Q: What does MEAM (force field) give for MnFe$_2$Ni$_3$ intermetallic (space group P4/mmm)?
A: The atomic volume is 11.6 A^3/atom.

Q: What does DFT-PBE give for SnSi$_3$O$_8$ (space group C2/m) (at the lattice parameters of GeSi$_3$O$_8$)?
A: The hole effective mass m$_h$* harmonically averaged over directions is 1.305 m₀.

Task: estimate the DFT (LDA) result for CuAlSe$_2$ (copper aluminum selenide) (space group R$\bar{3}$m).
Answer: electron band mass 0.34 m₀

Q: What does PET-OMat-S (machine-learned potential) give for defect pyrochlore CsW$_2$O$_6$?
A: The atomic volume is 16.1 A^3/atom.

Task: estimate the PBE+D3(BJ) result for the lithium mercury phosphide LiHgP (space group F$\bar{4}$3m) ((111) in-plane biaxial strain of +2%).
Answer: strain energy per atom 5.474 meV/atom and average in-plane stress (tensile positive) 2.275 GPa

Task: estimate the DFT-PBE result for MgSb$_2$O$_6$ (magnesium antimonate) (space group P$\bar{4}$2$_1$m).
Answer: lowest optical phonon frequency at Γ (imaginary shown as negative) 103.7 cm^-1

Q: What does DFT-PBEsol give for Ba2HfZrP4 (space group P4mm) (-1% biaxial strain in the (001) plane)?
A: The a-axis lattice constant is 4.813 Å, the lattice parameter c is 9.389 Å, the density ρ is 5.103 g/cm³, the ⟨d$_{NN}$⟩ is 2.621 Å, the minimum first-shell coordination distance d$_{min}$ of Zr is 2.406 Å and the d$_{max}$ from Zr to its first coordination shell is 2.547 Å.

Q: What does DFT-PBE give for Li3SrScTe4 (space group P-43m)?
A: The density ρ is 3.550 g/cm³, the ⟨d$_{NN}$⟩ is 2.888 Å, the a-axis lattice constant is 6.771 Å and the average Sc-site bond length (4 nearest neighbors) is 2.796 Å.

Task: estimate the GLLB-SC result for the yttrium gallium nitride YGa$_3$N$_4$ (space group Pc) (at the lattice parameters of InGa$_3$N$_4$).
Answer: computed smallest direct gap 3.436 eV

Task: estimate the DFT (LDA) result for Zn3SSe2 (space group P3m1) (+0.5% uniaxial strain along [1-100]).
Answer: hole effective mass m$_h$* harmonically averaged over directions 0.246 m₀, strain energy per atom 0.147 meV/atom and tension-positive uniaxial stress 0.455 GPa

Q: What does PBE+D3(BJ) give for Sb$_4$Al$_2$P$_3$As$_3$ (space group P3m1) (under 4 GPa)?
A: The volume change is -10.31 %.

Task: estimate the DFT-PBEsol result for γ-brass Ag$_5$Zn$_8$.
Answer: atomic volume 15.1 A^3/atom
In experiments on it, the volume is 15.62 Å³/atom (diffraction).

Q: What does MACE-MPA-0 (machine-learned potential) give for wurtzite tin monocarbide (space group P6$_3$mc) (wurtzite input cell)?
A: The formation energy per atom is 0.74 eV per atom.

Q: What does PET-OMat-S (machine-learned potential) give for Zn$_4$GeBr$_4$ (space group P$\bar{4}$3m)?
A: The lowest optical phonon frequency at Γ (imaginary shown as negative) is -114.3 cm^-1.

Task: estimate the DFT-PBEsol result for YAlO$_3$ (yttrium monoaluminate) (space group R$\bar{3}$c) (under 2 GPa).
Answer: a-axis lattice constant 5.241 Å, lattice parameter c 12.55 Å, density ρ 5.469 g/cm³, ⟨d$_{NN}$⟩ 1.950 Å and average Y-site bond length (12 nearest neighbors) 2.616 Å
Experimentally, YAlO3 (perovskite, Pnma) at ambient pressure has a density of 5.35 g/cm³ (from unit-cell volume).

Task: estimate the DFT-PBE result for CoCu (space group P-6m2).
Answer: magnetic moment per atom 0.84 μB/atom